Calculated properties

lithium triborate (C2, monoclinic); r2SCAN; volume: 9 Å³/atom; vs expt.: LiB3O5 (Pna21): volume 9.09 Å³/atom (98 K, diffraction)
K2Na2TeO5 (C2, monoclinic); HSE06; calculated band gap: 3.7 eV
Th3Fe3Sb4 (I-43d); r2SCAN; density: 9.75 g/cm³; energy above competing phases: 249 meV/atom; cohesive energy: 4.73 eV/atom; states at Fermi level: 0.54 per eV per atom
NiCoOF3 (Pmn2_1, orthorhombic); r2SCAN+U; energy of formation: -2.0 eV/atom